Simulation summary

SevenNet-0 (machine-learned potential) run on FeB-type hafnium monosilicide (space group #62) finished: volume per atom = 17.2 Å³/atom; vs experiment: volume 16.97 Å³/atom (diffraction)
GFN1-xTB (tight binding) run on monoclinic Si6C5Ge (space group #8), Ga_Si defect (site 2 of 6), 16.7% Ga-doped finished: electronic density of states near the Fermi level (within about 0.4 eV) = 0.073 states/eV per atom
r²SCAN run on In2GaP3 (space group Cm) finished: volume per atom = 23.8 Å³/atom
HSE06@PBE run on trigonal Mg3HgSTe3 (space group #156), (11-20) face, film 8.9 angstroms in thickness finished: electron affinity χ = 3.45 eV
PBEsol run on orthorhombic chromium monoboride, (001) face, film 5.8 angstroms in thickness finished: specific surface energy = 4.31 J/m2
PBEsol run on EuTe (space group Fm-3m), (001) surface, 15.9 Å film finished: total magnetic moment per atom = 3.49 μB/atom
PW91 run on ZrTiO4, (100) film, about 10 Å thick, with Se for the outermost O finished: electron affinity χ = 4.80 eV
PBEsol+U run on α-sodium vanadium trioxide, (001) face, film 5.5 angstroms in thickness (remark: doubtful: it includes the strain energy of another functional's geometry) finished: specific surface energy = 0.44 J/m2
PBE+D3(BJ) run on monoclinic BiSbTe3 (space group #8), As_Te defect (next to 1 Bi and 2 Sb), 16.7% As-doped finished: electronic density of states near the Fermi level (within about 0.4 eV) = 0.244 states/eV per atom
PET-OMat-S (machine-learned potential) run on tetragonal Y2PtZn (space group #123) finished: volume per atom = 22.1 Å³/atom
PET-OMat-S (machine-learned potential) run on orthorhombic magnesium silicon nitride (space group #33), (100) face, film 13.2 angstroms in thickness finished: specific surface energy = 1.87 J/m2
PBEsol run on Fe2PtPd (space group I4/mmm), (100) surface, 5.7 Å film finished: total magnetic moment per atom = 1.73 μB/atom
revPBE+D3(BJ) run on monoclinic TlGa3Ge4Te4 (space group #8), sheet, thickness 1 layer (remark: doubtful) finished: ionization potential (IP) = 4.74 eV
PBE run on CoAuCu2Sn4 (space group P3m1), In substituting for Sn (next to 3 Co and 3 Cu), 25% In finished: a = 4.148 Å, unit-cell parameter c = 10.59 Å, average of the 6 shortest interatomic distances from the doping site = 2.711 Å
PBEsol run on hexagonal Tl3Cl2I (space group #187) (remark: doubtful: it includes the strain energy of another functional's geometry) finished: formation energy per atom = -0.85 eV/atom
PBEsol run on Ti (space group Fm-3m), (110) surface, 5.7 Å film finished: specific surface energy = 2.09 J/m2; vs experiment: Ti (P63/mmc): mean surface energy 1.7 J/m²
PBEsol run on CoSBr, sheet finished: vacuum work function = 5.75 eV
LDA run on trigonal ZrTe2 (zirconium(IV) telluride) (space group #164) finished: volume per atom = 27.4 Å³/atom
PBEsol run on fcc cobalt metal, neutral V_Co defect, simulation box of 27 atoms finished: electronic density of states near the Fermi level (within about 0.4 eV) = 1.157 states/eV per atom, DOS spin polarization near E_F = -61.29 %, net spin magnetization integrated over the cell = 42.36 μ_B, largest local spin magnetic moment μ_spin = 1.723 μ_B
PET-MAD-S 1.6 (machine-learned potential) run on orthorhombic Ca3In2As4 (space group #58), (001) face, film 4.3 angstroms in thickness finished: specific surface energy = 0.79 J/m2
HSE06 run on tetragonal Ba2Mn3As2O2 (space group #119), Te_As defect, substitution level 1/8 finished: net spin magnetization integrated over the cell = 19.37 μ_B, largest local spin magnetic moment μ_spin = 3.958 μ_B
PBEsol run on monoclinic In4HfGeSi2O14 (space group #8) finished: mixing energy relative to In2GeSiO7 and In2HfSiO7 in the Cm structure = 10.59 meV per atom
PBE run on orthorhombic HfWTi2O8 (space group #35), Sc_Ti defect (site 2 of 2), substitution level 1/4 finished: ΔE_sub = -1.59 eV
PET-OMat-S (machine-learned potential) run on cubic ordered Al0.25Ga0.75N (space group #215) finished: empirically predicted hardness H_V = 16.67 GPa, polycrystalline P-wave velocity = 7.781 km s⁻¹, speed of sound (shear waves, polycrystal) = 4.569 km s⁻¹, θ_D from elastic constants = 668.6 K